Fe2As [P4/nmm]
functional: r2SCAN
mean atomic volume: 14.0 Å³/atom
measured: volume 13.10 Å³/atom (diffraction)